First-principles data

Calculations on Cr3+-activated Cs₂LiInF₆ with VASP and PySCF (embedded CASSCF) yield an energy of the ²E state of 2.442 eV, a Stokes shift of the ⁴T_2 emission of 0.367 eV and an emission energy Eem of 1.354 eV. With DFT (r2SCAN), we obtain for Pd4PtSnP (space group Pmm2) a net magnetic moment μ of 0.00 μB per atom. With hybrid DFT (HSE06), we obtain for zavaritskite (bismuthyl fluoride) a theoretical Eg^dir of 4.53 eV. Measurements on it find a band gap of 3.64 eV (optical gap). With DFT (r2SCAN), we obtain for IrZnB (space group P4/nmm) a cell volume per atom of 11.5 Å³/atom. Calculations on a (101)-oriented surface of rutile plumbic oxide with r²SCAN+rVV10 yield a surface energy σ of 1.19 J/m^2. With DFT-PBE, we obtain for a (100)-oriented surface of orthorhombic Ba₃Pb₅ (space group Cmcm) a work function of 2.51 eV. With r²SCAN+rVV10, we obtain for the (331) surface of Hf2ReAu (space group Fm-3m) a surface energy σ of 2.34 J/m^2. Calculations on AlN: AlN with 1 B, 1 Sc and 1 H added, and 2 Al removed, in charge state −1, structure a3e6dd with our DFT code (PBEsol) yield a total energy change from the initial state of -1.40 eV. Calculations on TaOCl2 (space group C2/m) with HSE06+D3 yield a theoretical VBM–CBM gap of 1.82 eV. With HSE06+D3, we obtain for Pb2GeClF5 (space group Cm) a theoretical Eg^dir of 4.66 eV, a mass density of 6.78 g/cm3 and an E_compound − E_competing phases of 52 meV per atom. With r²SCAN+rVV10, we obtain for tetragonal BaGa₂SiTe₆ (space group I422) a cell volume per atom of 35.1 Å³/atom. Calculations on CaAu (space group P21/m) with DFT-PBE yield a mass density of 7.64 g/cm3, a cohesive energy (E_coh) of 3.30 eV/atom and a N(EF) of 0.45 per eV per atom. Calculations on tetragonal I₂InLi (space group I4₁/amd) with r²SCAN+rVV10 yield a mass density of 4.47 g/cm3, an E_compound − E_competing phases of 77 meV per atom and a cohesive energy (E_coh) of 2.65 eV/atom. With r²SCAN+rVV10, we obtain for a (0001)-oriented surface of rhombohedral ILuS (space group R-3m) an E_vac − E_VBM of 6.46 eV. Calculations on ZnTe, doped with 10^16.9 cm⁻³ P and 10^17 cm⁻³ Cl, grown at 400 °C with anion share 0.3 with VASP (PBEsol) yield a log10 of the hole concentration in cm⁻³ of 15.54, an acceptor energy level of 0.0447 eV, a log10 of the compensating charge density in cm⁻³ of 17 and a chemical potential excess over saturation of 0.573 eV. Calculations on rhombohedral LiS₂Sm (space group R-3m) with DFT (r2SCAN) yield a cell volume per atom of 21.5 Å³/atom. Calculations on WSe2, doped with 10^17.1 cm⁻³ Nb, grown at 600 °C with anion share 0.3 and 10^−3.5 bar of hydrogen, annealed at 425 °C with VASP (PBEsol with hybrid band edges) yield a log10 of the hole concentration in cm⁻³ of 16.77, an acceptor energy level of 0.139 eV, a decimal logarithm of the solubility in atoms per cubic centimetre of 20.35 and a chemical potential excess over saturation of -1.13 eV. With r²SCAN+U, we obtain for rhombohedral KMnNi₂O₆ (space group R-3) a site magnetic moment (max.) of 2.60 Bohr magnetons, a magnetisation μ0M of 0.00 T and an E(lowest non-FM order) − E(FM) of -14 meV per magnetic atom. With r²SCAN+U, we obtain for orthorhombic CrO₅V (space group Pmn2₁) a heat of formation of -2.00 eV/atom. With DFT (r2SCAN), we obtain for orthorhombic RhTh₃ (space group Pnma) a cell volume per atom of 28.4 Å³/atom. Calculations on rhombohedral CFGd₂ (space group R-3m) with DFT (r2SCAN) yield a mass density of 8.50 g/cm3, an E_compound − E_competing phases of 71 meV per atom, a cohesive energy (E_coh) of 5.81 eV/atom and a N(EF) of 0.32 per eV per atom. Calculations on Tl in Cu at 245 °C with PBEsol barriers and modes in the five-frequency model yield a log10 of the impurity diffusion coefficient in cm² s⁻¹ of -19.32. With r²SCAN with independent particles and G0W0's gap, we obtain for cubic dilithium oxide (Li₂O) (space group Fm-3m) (gap: G0W0, wavelength: 589, thickness: 500) a high-frequency dielectric constant ε∞ in the independent-particle approximation of 2.43. Experiment gives it an electronic permittivity of 2.68 (infrared reflectivity). With VASP (PBEsol), we obtain for 4H-SiC, doped with 10^19 cm⁻³ Ga, grown at 1525 °C with anion share 0.8 a log10 of the hole concentration in cm⁻³ of 18.25, a log10 of the compensating charge density in cm⁻³ of 13.76 and a chemical potential excess over saturation of 0.181 eV. Calculations on monoclinic Br₆CaCuY (space group C2) with r²SCAN, of the electrons alone, at long wavelengths yield an index of refraction (n) of 1.855 and a birefringence δ of 0.185. Calculations on half-Heusler IrSnTa with DFT (r2SCAN) yield a net magnetic moment μ of 0.00 μB per atom. Calculations on CsNaCO3 (space group C2221) with DFT (r2SCAN) yield a mass density of 3.46 g/cm3, an E_compound − E_competing phases of 50 meV per atom and a cohesive energy (E_coh) of 4.81 eV/atom. Calculations on rhombohedral C₂Tl₂Zr₃ (space group R-3m) with DFT (r2SCAN) yield a net magnetic moment μ of 0.00 μB per atom. Calculations on BiRhO3 (space group R-3) with DFT (r2SCAN) yield a net magnetic moment μ of 0.00 μB per atom. With our DFT code (PBEsol), we obtain for Si: silicon with 3 O added, structure 657cde a total energy change from the initial state of -0.41 eV. With VASP (HSE06 single points, Freysoldt), we obtain for lone Ti in ZrO2 at Δμ(O) = −3 eV a photoionization energy of the first trapped electron of 2.18 eV and an E_bind of 0.000 eV. Calculations on La2Al3Si (space group Pmm2) with DFT (r2SCAN) yield a cell volume per atom of 24.4 Å³/atom.